First-principles data

wurtzite AlAs in P63mc
functional: GW (G0W0 from PBE)
calculated VBM–CBM gap: 2.30 eV
experimental value: AlAs (F-43m): band gap = 2.16 eV

half-Heusler HfNiSi
functional: rSCAN
calculated VBM–CBM gap: 0.81 eV

TiN, -0.75% biaxial strain in the (110) plane
functional: DFT (PBEsol)
calculated VBM–CBM gap: 0.00 eV
experimental value: unstrained TiN (rock-salt (B1), Fm-3m): band gap = 0 eV (a metal, no gap)

cubic perovskite PbSnO3, at 2 GPa
functional: HSE06@PBE
calculated VBM–CBM gap: 3.28 eV
experimental value: PbSnO3 (Fd-3m) at ambient pressure: band gap = 2.8 eV (powder, UV-vis diffuse reflectance)

tetragonal MgCu3S4 in P4mm, #99
functional: DFT (LDA)
calculated VBM–CBM gap: 0.00 eV

rhombohedral Pb2ZrSnO6 in R3m, #160
functional: DFT (r2SCAN)
calculated VBM–CBM gap: 3.51 eV

YSc2Ga3N6 in P3m1
functional: mBJ
calculated VBM–CBM gap: 1.72 eV

tetragonal InNbS4 in I-4, #82
functional: B3LYP
calculated VBM–CBM gap: 2.14 eV

hexagonal AuGaTe2 in P-6m2, #187
functional: DFT (r2SCAN)
calculated VBM–CBM gap: 0.00 eV

B1 RbH
functional: GW (G0W0 from PBE)
calculated VBM–CBM gap: 5.22 eV
experimental value: band gap = 4.91 eV (powder, optical transmission)

CaCo2As2 in I4/mmm
functional: DFT (PBEsol)
calculated VBM–CBM gap: 0.00 eV

tetragonal CdTeMoO6 in P-42_1m, #113, -4.5% biaxial strain in the (001) plane
functional: rev-vdW-DF2
calculated VBM–CBM gap: 2.88 eV
experimental value: unstrained CdTeMoO6 (tetragonal, P-421m): band gap = 3.59 eV

Al2Cu3 in R-3m, on the lattice of Co2Cu3
functional: DFT (PBE)
calculated VBM–CBM gap: 0.00 eV
experimental value: unstrained Al2Cu3 (δ): band gap = 0 eV (metallic, no gap)

wurtzite MgTe in P6_3mc, #186
functional: GW (G0W0 from PBE)
calculated VBM–CBM gap: 3.74 eV
experimental value: band gap = 3.49 eV (β, wurtzite, direct)

CuScCl4 in P2/m
functional: optB88-vdW
calculated VBM–CBM gap: 0.52 eV

rhombohedral NiFe in R-3m, #166
functional: vdW-DF2
calculated VBM–CBM gap: 0.00 eV

CaCu2O2 in I41/amd, +2% biaxial strain in the (001) plane, other dimensions held
functional: PBE+D3(BJ)
calculated VBM–CBM gap: 1.67 eV

tetragonal MgZn3O4 in I-42m, #121
functional: PBE+U
calculated VBM–CBM gap: 1.87 eV
experimental value: MgZn3O4 (alloy, P63mc): band gap = 3.83 eV (film, optical absorption)

tetragonal NbSF2 in P4/mmm, #123, -4.5% biaxial strain in the (001) plane
functional: PW91
calculated VBM–CBM gap: 0.00 eV

hexagonal CdAl2SnO6 in P-6m2, #187, at 9 GPa
functional: hybrid DFT (HSE06)
calculated VBM–CBM gap: 0.00 eV

tetragonal NbZr3O8 in I4/mmm, #139, at 3 GPa
functional: DFT (PBE)
calculated VBM–CBM gap: 0.00 eV

cubic spinel CuCr2O4
functional: WC
calculated VBM–CBM gap: 0.00 eV

monoclinic FeCoB2 in P2_1/m, #11, +1.2% biaxial strain in the (010) plane
functional: DFT (PBEsol)
calculated VBM–CBM gap: 0.00 eV

CdSn3O4, sheet, on the lattice of PbSn3O4
functional: HSE06@PBE
calculated VBM–CBM gap: 2.51 eV

tetragonal SrSnO2 in P4mm, #99
functional: DFT (LDA)
calculated VBM–CBM gap: 1.07 eV

orthorhombic Sr2Cu3InO7 in Pmmm, #47, +2% uniaxial strain along [001]
functional: DFT (PBE)
calculated VBM–CBM gap: 0.00 eV

tetragonal BaSrHf2O6 in P4/mmm, #123, +1% uniaxial strain along [110]
functional: HSE06@PBE
remark: doubtful: the cells may differ in a second way, such as a distortion that only some of them made, so their differences needn't come from the stated change
calculated VBM–CBM gap: 5.36 eV

h-BN in P63/mmc
functional: hybrid DFT (HSE06)
calculated VBM–CBM gap: 4.73 eV
experimental value: band gap = 5.95 eV (hexagonal)

cubic Ba2CoMoO6 in Fm-3m, #225, at 4.5 GPa
functional: PBE+U
calculated VBM–CBM gap: 0.00 eV

hexagonal GeTe in P6_3/mmc, #194, on the lattice of SnTe
functional: HSE06@PBE
calculated VBM–CBM gap: 1.09 eV
experimental value: unstrained GeTe (R3m): optical gap = 0.5 eV

orthorhombic AlBN2 in Pmmn, #59
functional: optB88-vdW
calculated VBM–CBM gap: 3.53 eV

trigonal Ti2MoN3 in P-3m1, #164, at 3 GPa
functional: DFT (PBEsol)
calculated VBM–CBM gap: 0.00 eV